When K2S (P-62m) is calculated with r²SCAN+rVV10, the shear modulus G is 12 GPa and the tensile modulus is 31 GPa. We ran r²SCAN on Mo4AgB4Sb (I-42m) and found that its shear modulus G is 84 GPa and its tensile modulus is 219 GPa. When the cobalt iridium silicide CoIrSi2 (P2_1/m) is calculated with r²SCAN, the shear modulus G is 119 GPa and the tensile modulus is 304 GPa. When the bismuth gallium oxide Bi3Ga5O12 (R3c) is calculated with r²SCAN+rVV10, the shear modulus G is 65 GPa and the tensile modulus is 171 GPa. When LiSr2Zn2GaN4 (C2/m) is calculated with r²SCAN, the shear modulus G is 84 GPa and the tensile modulus is 202 GPa. When rhombohedral K2Sn2O3 is calculated with r²SCAN+rVV10, the shear modulus G is 26 GPa and the tensile modulus is 63 GPa. We ran r²SCAN+rVV10 on ordered Hf0.5Zr0.5O2 (P2_1/c) and found that its shear modulus G is 103 GPa and its tensile modulus is 268 GPa. We ran r²SCAN+U on SrNiO3 (strontium nickelate) (Pbca) and found that its shear modulus G is 51 GPa and its tensile modulus is 129 GPa. When Sb2Te3 (antimony tritelluride) (Pmma) is calculated with r²SCAN+D4, the shear modulus G is 17 GPa and the tensile modulus is 42 GPa. Measurements on Sb2Te3 (R-3m) find a shear modulus of 18 GPa (polycrystal, 300 K, resonant ultrasound) and a Young's modulus of 45 GPa (polycrystal, 300 K, resonant ultrasound). When the nickel hafnium oxide NiHfO4 (P2/c) is calculated with r²SCAN, the shear modulus G is 99 GPa and the tensile modulus is 256 GPa. We ran r²SCAN+rVV10 on Na2O2 (disodium peroxide) (P-62m) and found that its shear modulus G is 36 GPa and its tensile modulus is 91 GPa. We ran r²SCAN+rVV10 on GaSiS (R-3m) and found that its shear modulus G is 28 GPa and its tensile modulus is 69 GPa. We ran r²SCAN on BiInO3 (bismuth indate) (I4/m) and found that its shear modulus G is 18 GPa and its tensile modulus is 48 GPa. When InP6N11 (C2/m) is calculated with r²SCAN+rVV10, the shear modulus G is 125 GPa and the tensile modulus is 314 GPa. We ran r²SCAN on NaLi2Sc4W3Mo2Co2 (P4/mmm) and found that its shear modulus G is 37 GPa and its tensile modulus is 92 GPa. When Li8Ti12B32Br (R-3m) is calculated with r²SCAN, the shear modulus G is 70 GPa and the tensile modulus is 169 GPa.